Simulation summary

1. Cd3SSeTe (P3m1): DFT-LDA calculated band gap 0.00 eV
2. InTe (P63/mmc), on the lattice of InSe: HSEsol calculated band gap 0.49 eV; vs experiment: unstrained InTe (tetragonal TlSe-type, I4/mcm): band gap 0.4 eV (77 K, scanning tunnelling spectroscopy)
3. WMoS4 (P-6m2), +2% uniaxial strain along [11-20]: GW (G0W0 from PBE) calculated band gap 1.23 eV; vs experiment: unstrained WMoS4 (alloy, P63/mmc): band gap 1.4 eV (photoluminescence at ambient conditions)
4. w-BN (P6_3mc, no. 186), (0001) biaxial strain, ε = +0.75%: GW (G0W0 from PBE) calculated band gap 6.83 eV; vs experiment: unstrained BN (hexagonal, P63/mmc): band gap 6.4 eV (approximate)
5. trigonal Ti2Si3C5 (P3m1, no. 156): DFT (PBE) calculated band gap 1.22 eV
6. t-HfO2, -1% [001] uniaxial strain: GW (G0W0 from PBE) calculated band gap 6.20 eV; vs experiment: unstrained HfO2 (amorphous): band gap 5.7 eV (electron energy loss spectroscopy)
7. cubic K2SnCl6 (Fm-3m): HSE06@PBE calculated band gap 3.78 eV
8. PbSiS2F2 (Pmn21): DFT-LDA calculated band gap 1.50 eV
9. orthorhombic HfTi3O8 (Cmmm, no. 65), (100) biaxial strain, ε = -3%: DFT (PBEsol) calculated band gap 1.99 eV
10. BiSbTe3, freestanding sheet: r2SCAN meta-GGA calculated band gap 0.98 eV
11. tetragonal AlGa4As5 (I-4, no. 82): WC calculated band gap 0.65 eV; vs experiment: Al0.2Ga0.8As (alloy, F-43m): band gap 1.76 eV (film, low temperature, -400 mV bias, photocurrent onset)
12. rhombohedral Cr2VWMn4 (R-3m, no. 166): revPBE calculated band gap 0.00 eV
13. trigonal GaBP2 (P3m1, no. 156): DFT (PBE) calculated band gap 0.34 eV
14. scheelite ZrGeO4, +0.75% [001] uniaxial strain: HSE06@PBE calculated band gap 5.97 eV
15. Cu2O (Pn-3m): PBE+U calculated band gap 0.67 eV; vs experiment: band gap 2.1 eV (direct)
16. orthorhombic TiVO4 (Cmmm, no. 65), +1% [001] uniaxial strain: PW91 calculated band gap 0.00 eV